Computed values

## CsCl-type thallium(I) iodide
optB88-vdW results
unit-cell edge length a: 4.231 Å
expt.: a = 4.198 Å (CsCl type)

## α-Li2IrO3 (C2/m)
PBEsol results
unit-cell edge length a: 4.952 Å
lattice parameter b: 8.966 Å
c-axis length: 5.093 Å
lattice angle β: 108.62 deg
expt.: a = 5.175, b = 8.936, c = 5.119 Å (single crystal, 295 K, single-crystal X-ray diffraction, on the paper's own axes)

## calcite-type FeBO3 (R-3c)
BEEF-vdW results
unit-cell edge length a: 4.679 Å
c-axis length: 14.731 Å
expt.: a = 4.628, c = 14.488 Å (calcite type, 298 K, X-ray powder diffraction)

## tolbachite (copper(II) chloride)
MS2 results
unit-cell edge length a: 7.043 Å
lattice parameter b: 3.296 Å
c-axis length: 7.043 Å
lattice angle β: 119.36 deg
expt.: a = 6.904, b = 3.3, c = 6.824 Å (298 K, powder X-ray diffraction, on the paper's own axes)

## terbium phosphate (TbPO₄) (I4₁/amd)
r2SCAN+D3 results
unit-cell edge length a: 6.901 Å
c-axis length: 6.034 Å
expt.: a = 6.931, c = 6.061 Å (diffraction)

## thallium selenoiodide (Tl₆SeI₄) (P4/mnc)
HSE06 results
unit-cell edge length a: 9.486 Å
c-axis length: 9.988 Å
expt.: a = 9.18, c = 9.68 Å

## Sc₅Si₃ (P6₃/mcm)
revPBE+D3 results
unit-cell edge length a: 7.769 Å
c-axis length: 5.677 Å
expt.: a = 7.861, c = 5.812 Å (Mn5Si3 type)

## KSb₅S₈ (Pc)
HSE06 results
unit-cell edge length a: 8.502 Å
lattice parameter b: 19.807 Å
c-axis length: 12.553 Å
lattice angle β: 132.35 deg